First-principles data

r²SCAN gives WNiPt (010) (space group P21/m) (nonmagnetic calculation) a work function of 5.28 eV. r²SCAN+rVV10 gives the neutral copper vacancy in PdCu2Be3 (space group P-3m1) a change of the net moment by a vacancy of 0.00 μB. r²SCAN gives ScCo7Ga16 (space group I4/mmm) a largest atomic moment of 1.21 μB, a magnetisation of 0.09 T and a size of the spin polarisation at Fermi level of 11 %. r²SCAN+U+rVV10 gives Cu5O4Cl (space group P21/m) a shear modulus of 21 GPa and a Young's modulus of 58 GPa. r²SCAN gives Cr3Si-type Nb3Al a density of 7.29 g/cm³, an energy above competing phases of 37 meV/atom, a cohesive energy of 5.95 eV/atom and a states at Fermi level of 1.65 per eV per atom. Experimentally, it has a density of 7.3 g/cm³ (A15). r²SCAN (on a learned potential's structures, which DFT didn't relax again where its forces were small, with any size correction from that potential's own relaxations) predicts that Gd2Ti2O7 (space group Fd-3m) (ion: Cu, by: interstitial, directions: 1) has a migration barrier for interstitial Cu along the easiest path of 1.36 eV. the study of a defect (r²SCAN, against HSE06's band edges) gives a ruthenium interstitial defect in Ca3Al2Ge3O12 garnet a defect's formation energy in mid-gap, under the growth that favours it of 6.64 eV and a mid-gap cost of interstitial Ru from its element of 6.64 eV. r²SCAN+rVV10 gives the (0001) surface of CsMgBi (space group P63/mmc) an ionization potential of 1.78 eV. HSE gives Rb9Ca5GaBr10F10 (space group I4) a computed band gap of 4.94 eV. rev-vdW-DF2 gives PtSeCl (space group P2/c) (no spin) a volume of 23.1 Å³/atom. a learned potential (on structures that it relaxed and DFT didn't) predicts that BeIr2O4 (space group Pnma) (ion: Cu, by: interstitial, directions: 1) has a migration barrier for interstitial Cu along the easiest path, by a learned potential of 1.48 eV. r²SCAN predicts that AgTa4S8 (space group P63/mmc) has a mean linear thermal expansion at 300 K in the full quasi-harmonic approximation by r2SCAN of 19.4 10⁻⁶/K, a share of the positive part of the expansion at 300 K that modes with a negative Grüneisen parameter cancel, by r2SCAN of 0.00 %, a lowest thermal expansion in any direction at 300 K by r2SCAN of 5.9 10⁻⁶/K and a highest thermal expansion in any direction at 300 K by r2SCAN of 36.5 10⁻⁶/K. the study of doping limits (r²SCAN, against HSE06's band edges) gives monoclinic HfO2 (space group P21/c) a n-type doping limit below the conduction-band bottom of -0.11 eV and a p-type doping limit above the valence-band top of 0.92 eV. r²SCAN gives Ti12Tl5C8 (0001) (space group R3m) an adsorption energy of whole H2O in r2SCAN of -0.15 eV. r²SCAN predicts that Sc2Os (310) (space group I4/mcm) has a surface energy of 1.64 J/m2. r²SCAN predicts that ordered Sn0.25Ge0.75Te (0001) (space group R3m) has a surface energy of 0.28 J/m2. r²SCAN gives SrY3Zn2Si2Sb2 (space group R-3m) a formation energy of -0.90 eV/atom. r²SCAN gives double half-Heusler Ti2FeNiSb2 a shear modulus of 80 GPa and a Young's modulus of 204 GPa. r²SCAN+U+rVV10 gives EuTi16Ge15O48 (space group R3) a shear modulus of 30 GPa and a Young's modulus of 76 GPa. r²SCAN predicts that Ba2CuTa3O10 (001) (space group P4/mmm) has an adsorption energy of H2O on a metal or metalloid ion of -0.93 eV, an adsorption energy of NH3 on a metal or metalloid ion of -1.29 eV and an adsorption energy of H2O on a metal or metalloid ion less that of NH3 of 0.35 eV. HSE gives RaCl2 (space group Pnma) a computed least direct gap of 6.39 eV. r²SCAN+rVV10 gives KBaFeS4 (space group Pnma) a bulk modulus of 33 GPa. r²SCAN gives CuNi2Se6 (space group P21/c) a density of 6.53 g/cm³, an energy above competing phases of 6 meV/atom, a cohesive energy of 3.41 eV/atom and a states at Fermi level of 0.40 per eV per atom. r²SCAN+rVV10 predicts that PbO (space group P42/mcm) has a volume of 18.9 Å³/atom. When PbO (P4/nmm) is measured, the volume is 19.63 Å³/atom (78 K, diffraction).